- VO [Pmmn]: HSE06+D3 volume 9 Å³/atom [measured: VO (Fm-3m): volume 8.57 Å³/atom (diffraction)]